## Sn2Cu3Ni3 (Pmm2)
PBE results
DOS within ~0.2 eV of E_F: 0.546 states/eV per atom

## PbSiGe2 (P-4m2)
r2SCAN results
DOS within ~0.2 eV of E_F: 0.056 states/eV per atom

## In2ZnCe2Li (P-6m2)
PBE results
DOS within ~0.2 eV of E_F: 1.810 states/eV per atom
electron spin polarization in an energy window around E_F: 64.53 %
maximum spin magnetic moment on a single atom: 0.775 Bohr magnetons

## RuB2-type OsB2, under 12 GPa
WC results
DOS within ~0.2 eV of E_F: 0.206 states/eV per atom

## CdAu2Pt2Ge (P-6m2), under 4.5 GPa
PBEsol results
DOS within ~0.2 eV of E_F: 0.395 states/eV per atom

## SnMn3 (P63/mmc)
PBEsol results
DOS within ~0.2 eV of E_F: 0.927 states/eV per atom
electron spin polarization in an energy window around E_F: 4.69 %
maximum spin magnetic moment on a single atom: 1.712 Bohr magnetons
measured: ordered moment 3 μB (hexagonal, AB-stacked breathing kagome, for Mn, neutron diffraction)

## FeTiSr2O6 (P4/mmm)
r2SCAN+rVV10 results
DOS within ~0.2 eV of E_F: 0.088 states/eV per atom
electron spin polarization in an energy window around E_F: 44.02 %
maximum spin magnetic moment on a single atom: 3.084 Bohr magnetons

## HfNi2Si2 (I4/mmm), +2.4% biaxial strain in the (001) plane, other dimensions held
PBE+SOC results
DOS within ~0.2 eV of E_F: 0.527 states/eV per atom

## MoTi2N3 (I4/mmm)
PBE results
DOS within ~0.2 eV of E_F: 0.550 states/eV per atom

## NiCo2Si6 (Immm)
LDA results
DOS within ~0.2 eV of E_F: 0.207 states/eV per atom

## Ag (R-3m)
LDA (VWN) results
DOS within ~0.2 eV of E_F: 0.277 states/eV per atom
⟨v_F⟩: 12.91 10⁵ m/s

## AgPdEuAs2 (P4/nmm)
PBE results
remark: doubtful
DOS within ~0.2 eV of E_F: 0.766 states/eV per atom
electron spin polarization in an energy window around E_F: 54.99 %

## Cu5AgSb2 (Amm2)
LAK results
DOS within ~0.2 eV of E_F: 0.222 states/eV per atom

## SnAu4Mg (F-43m)
LDA results
DOS within ~0.2 eV of E_F: 0.398 states/eV per atom

## Nb4C2PS (P-6m2), +2.4% (0001) biaxial strain, out-of-plane dimension fixed
PBE results
DOS within ~0.2 eV of E_F: 0.416 states/eV per atom
energy relative to the unstrained structure: 20.31 meV atom⁻¹
average of the two in-plane principal stresses (tension taken as positive): 9.517 GPa

## Mn2Bi2O3Se2 (I4/mmm), under uniaxial strain of +3% in the [100] direction
LDA results
remark: not the ground state
DOS within ~0.2 eV of E_F: 0.407 states/eV per atom
electron spin polarization in an energy window around E_F: -0.80 %
maximum spin magnetic moment on a single atom: 3.708 Bohr magnetons

## NiFe4 (Fmmm), +2% (001) biaxial strain, out-of-plane dimension fixed
PBEsol results
DOS within ~0.2 eV of E_F: 1.089 states/eV per atom
electron spin polarization in an energy window around E_F: -0.36 %
maximum spin magnetic moment on a single atom: 2.451 Bohr magnetons
energy relative to the unstrained structure: 10.78 meV atom⁻¹
average of the two in-plane principal stresses (tension taken as positive): 7.710 GPa

## Si7C3 (R3m)
GFN1-xTB (tight binding) results
remark: doubtful: it relaxed to a cell whose proportions differ from the given one's by over 8%
DOS within ~0.2 eV of E_F: 0.115 states/eV per atom
VRH shear modulus G: 70.60 GPa
Hill-averaged Young's modulus: 179.2 GPa
elastic tensor component C11: 218.0 GPa
elastic tensor component C12: 62.32 GPa
elastic tensor component C13: 80.05 GPa

## SnCuO2 (P4mm)
r2SCAN results
DOS within ~0.2 eV of E_F: 0.341 states/eV per atom
⟨v_F⟩: 3.953 10⁵ m/s

## PtSSe (C2/m), +3% equibiaxial strain in (010)
PBE+D3(BJ) results
remark: doubtful
DOS within ~0.2 eV of E_F: 0.129 states/eV per atom

## ZrNiCu (P-62m)
WC results
DOS within ~0.2 eV of E_F: 0.725 states/eV per atom

## PtIrGeSi (Pmn21), +2% uniaxial strain along [010]
LDA+SOC results
DOS within ~0.2 eV of E_F: 0.197 states/eV per atom

## Cu2AgCo (R3m)
PBEsol results
DOS within ~0.2 eV of E_F: 0.715 states/eV per atom
⟨v_F⟩: 4.102 10⁵ m/s
electron spin polarization in an energy window around E_F: -56.60 %
maximum spin magnetic moment on a single atom: 1.664 Bohr magnetons
isotropically averaged Drude plasma energy: 6.616 eV
ω_p (basal plane): 6.725 eV

## Al3Cu2Ir (Fmm2), fixed CoCu2Al3 cell
PBEsol results
DOS within ~0.2 eV of E_F: 0.346 states/eV per atom